Formula & Space group & System & Theory & Remark & Result & measured \\
\hline
tetragonal Ta$_{2}$VCu & P4$_{2}$/mmc & - & optB88-vdW & - & V/N 16 Å^3/atom & - \\
rhombohedral Ba$_{2}$Cd$_{3}$Ge & R$\bar{3}$m & - & AM05 & - & enthalpy of formation -0.3 eV atom⁻¹ & - \\
cubic Cs$_{2}$AgPBr$_{6}$ & Fm$\bar{3}$m & - & MGGAC & - & hole effective mass (harmonic mean over directions) 0.392 m_e & - \\
trigonal V$_{6}$CN$_{2}$ & P312 & - & r2SCAN+SOC & - & enthalpy of formation -0.9 eV atom⁻¹ & - \\
trigonal Cs$_{2}$AgRhH$_{6}$ & P$\bar{3}$m1 & - & PET-OMAD-S (machine-learned potential) & - & C$_{44}$ 3.25 GPa; Poisson's ratio from the Hill-averaged bulk and shear moduli 0.304 & - \\
AgCuMn2O4 & P-6m2 & - & optB86b-vdW & not the ground state; doubtful: it includes the strain energy of another functional's geometry & enthalpy of formation -1.3 eV atom⁻¹ & - \\
trigonal Al$_{6}$N$_{2}$P$_{3}$As & P3m1 & - & DFT-PBEsol & without LO-TO splitting & highest-frequency Γ mode without LO–TO splitting 702 cm-1 & - \\
Al4SiC4 & P63mc & +2.25% uniaxial strain along [11-20], other dimensions held & DFT-HSE06 & - & computed E$_{gap}$ 1.8 eV & unstrained Al4SiC4 (hexagonal wurtzite-type Al4SiC4, P63mc): band gap = 2.5 eV (phase modulated spectroscopic ellipsometry) \\
trigonal Hf$_{3}$S$_{2}$Se$_{2}$Te$_{2}$ & P3m1 & under biaxial strain of -2.25% in the (0001) plane & HSE06+D3(BJ) & - & computed E$_{gap}$ 0.0 eV & - \\
Li4CdN2 & R-3m & - & DFT (LDA) & - & enthalpy of formation -0.5 eV atom⁻¹ & - \\
orthorhombic TaNb$_{2}$Mo & Immm & in the unit cell of HfNb$_{2}$Mo & DFT-r2SCAN & - & electronic density of states near the Fermi level (within about 0.2 eV) 0.965 states/eV per atom; mean carrier speed at the Fermi energy 4.578 10⁵ m/s; Drude ħω_p (rms average over x, y and z) 6.344 eV; direction-averaged ρλ 7.073 10⁻¹⁶ Ω m² & - \\
rhombohedral In$_{2}$Ga$_{2}$Al$_{3}$N$_{7}$ & R3m & - & r2SCAN+rVV10 & - & computed E$_{gap}$ 1.0 eV & - \\
α-KrF2 & I4/mmm & at 6 GPa & r2SCAN+D3(BJ) & - & softest optical mode frequency at q = 0 (negative if unstable) 210.2 cm-1 & - \\
trigonal CaIrPtO$_{6}$ & P312 & - & vdW-DF2 & - & computed E$_{gap}$ 0.0 eV & - \\
trigonal WNbS$_{3}$Te & P3m1 & - & DFT (LDA) & doubtful: it includes the strain energy of another functional's geometry & enthalpy of formation -0.9 eV atom⁻¹ & - \\
Ba2CuAu & R3m & - & rev-vdW-DF2 & - & electronic density of states near the Fermi level (within about 0.2 eV) 0.637 states/eV per atom; mean carrier speed at the Fermi energy 3.761 10⁵ m/s & - \\